cubic In3BP4 (space group No. 215), at 2 GPa by DFT-PBE -> calculated E_g 0.50 eV
orthorhombic hafnium titanate (space group No. 47), shear strain of +6.75% between the [001] and [100] directions by PBE0 -> calculated E_g 4.05 eV [experimental value: HfTiO4 (orthorhombic, Pbcn): optical gap 3.42 eV (film, annealed, indirect allowed transition, XPS Hf:Ti 0.38:0.62, optical absorption)]
Bi2Te2Se, sheet, +3% biaxial strain in its plane by DFT-PBE -> calculated E_g 0.80 eV
trigonal Ge2As2Te5 (space group No. 164), ε_biax = +0.8% in the (0001) plane by HSE06@PBE -> calculated E_g 0.44 eV
aluminum nitride, ε_biax = +0.75% in the (0001) plane by DFT-PBEsol -> calculated E_g 3.92 eV [experimental value: unstrained AlN (P63mc): band gap 6.28 eV]
monoclinic ZrPt2NiSi4 (space group No. 6), uniaxial strain ∥ [001]: -1.2% by DFT-PBE -> calculated E_g 0.00 eV
cubic BAs (space group F-43m) by GW (G0W0@PBE) -> calculated E_g 1.80 eV [experimental value: band gap 1.82 eV (zincblende)]
cubic Na3SrYSe4 (space group No. 215), using the Na3CaYSe4 cell parameters by DFT-PBE -> calculated E_g 2.54 eV
PbCdTe2 (space group R-3m), +1.2% uniaxial strain along [0001] by DFT (LDA) -> calculated E_g 0.00 eV
trigonal GaAl2Sb3 (space group No. 156), +2.4% [0001] uniaxial strain, lateral dimensions fixed by GW (G0W0@PBE) -> calculated E_g 0.74 eV
rhombohedral Ge4SnSe5 (space group No. 166) by DFT-PBE -> calculated E_g 0.00 eV
monoclinic MgInSe2I (space group No. 10) by HSE06@PBE -> calculated E_g 1.18 eV
hexagonal Ga2SeS (space group No. 187), ε_biax = -3.6% in the (0001) plane by HSE06@PBE -> calculated E_g 2.40 eV
tetragonal ScAlN2 (space group No. 123), ε_biax = -2% in the (001) plane by r²SCAN0 -> calculated E_g 2.83 eV
orthorhombic lithium gallate (space group No. 33) by DFT-PBEsol -> calculated E_g 3.26 eV [experimental value: band gap 5.6 eV (powder, optical band gap)]
monoclinic CoAu2Cu (space group No. 12), ε_biax = +1% in the (100) plane by revPBE -> calculated E_g 0.00 eV
WSTe, 2D form by DFT-HSE06 -> calculated E_g 1.74 eV
Na2HCl (space group R-3m), +1% biaxial strain in the (0001) plane by HSE06@PBE -> calculated E_g 5.03 eV
In3Ga2P2As3 (space group R3m) by DFT-PBEsol -> calculated E_g 0.00 eV
monoclinic Ti3GeO8 (space group No. 8), ε_biax = +1.5% in the (100) plane by revPBE -> calculated E_g 2.32 eV
tetragonal Cu4TiS4 (space group No. 121) by HSE03 -> calculated E_g 2.21 eV
3R-MoSSe, uniaxial strain ∥ [11-20]: +3% by PBE+D3(BJ) -> calculated E_g 0.65 eV [experimental value: MoSSe (P3m1): band gap 1.96 eV (film, 1 layer, 13 K, scanning tunnelling spectroscopy)]
rhombohedral Zn2InAl3O8 (space group No. 166), at 4 GPa by DFT-HSE06 -> calculated E_g 4.68 eV
hexagonal lead(II) oxide (space group No. 186) by HSE06@PBE -> calculated E_g 2.45 eV [experimental value: PbO (phase not stated): band gap 2.8 eV]